Calculated properties

Task: estimate the hybrid DFT (HSE06) result for Pd substituting for Pt (site 1 of 4) in Ca2Pt7ZnP3 (I-4m2) (1 in 14).
Answer: density of states within about 0.4 eV of the Fermi level 0.236 states/eV per atom

Q: What does hybrid DFT (HSE06) give for a neutral Ca-on-Mg antisite in CaMg2Cu2 (I4/mmm) (25-atom cell)?
A: The density of states within about 0.4 eV of the Fermi level is 0.392 states/eV per atom.

Q: What does r²SCAN+rVV10 give for O4 V2 Zn1 (P3m1)?
A: The density of states within about 0.4 eV of the Fermi level is 0.399 states/eV per atom, the spin polarisation near the Fermi level is 99.88 % and the largest spin moment on one atom is 1.919 μB.
Experimentally, O4 V2 Zn1 (Fd-3m) has an ordered moment of 0.8 μB (for V).

Q: What does WC give for Ti3Cu4 (I4/mmm)?
A: The density of states within about 0.4 eV of the Fermi level is 0.581 states/eV per atom, the spin polarisation near the Fermi level is 3.13 % and the largest spin moment on one atom is 0.330 μB.
In the lab, it shows an ordered moment of 0.17 μB (single crystal, for Ti, 5 K, single-crystal neutron diffraction).

Q: What does DFT (PBEsol) give for a neutral vacancy on the La sublattice (next to 4 Cl and 2 In) in Cl5 In1 La4 (C2/m) (calculated in a cell of 30 atoms)?
A: The density of states within about 0.4 eV of the Fermi level is 0.524 states/eV per atom.

Q: What does DFT (r2SCAN) give for Ti-site Hf in Ge1 Ni1 Ti1 (P4/nmm) (1-in-8 replacement)?
A: The density of states within about 0.4 eV of the Fermi level is 0.530 states/eV per atom.

Task: estimate the DFT (PBEsol) result for CaZn3In (Fmm2).
Answer: density of states within about 0.4 eV of the Fermi level 0.432 states/eV per atom

Q: What does DFT (r2SCAN) give for Sn1 Te4 Y5 (I4/m)?
A: The density of states within about 0.4 eV of the Fermi level is 0.464 states/eV per atom.

Q: What does MS0 give for a neutral C vacancy (site 4 of 4) in Sn2Si5C4Ge3 (P1) (28-atom cell)?
A: The density of states within about 0.4 eV of the Fermi level is 0.178 states/eV per atom.

Q: What does SCAN+rVV10 give for a neutral Ga interstitial in Y3TiGa12 (P4/mmm) (32-atom cell)?
A: The density of states within about 0.4 eV of the Fermi level is 0.382 states/eV per atom.

Q: What does PBEsol+SOC give for Co1 Ni1 Rh8 (P2/m)?
A: The density of states within about 0.4 eV of the Fermi level is 1.383 states/eV per atom, the largest spin moment on one atom is 1.730 μB, the largest orbital moment on one atom, in size is 0.084 μB and the energy of mixing from Rh4Co and Rh4Ni in the R-3m structure is 0.331 meV/atom.

Task: estimate the DFT (PBEsol) result for Al1 Mn1 (P4/mmm).
Answer: density of states within about 0.4 eV of the Fermi level 0.595 states/eV per atom, spin polarisation near the Fermi level -40.16 % and largest spin moment on one atom 2.286 μB
In the lab, Al1 Mn1 (τ, P4/mmm) shows an ordered moment of 1.94 μB (for Mn).